First-principles data

Within PET-OMAD-S (machine-learned potential), HfSi (P63/mmc) is found to have a volume per atom of 19.4 Å3/atom. Measurements on HfSi (Pnma) find a volume of 16.97 Å³/atom (diffraction).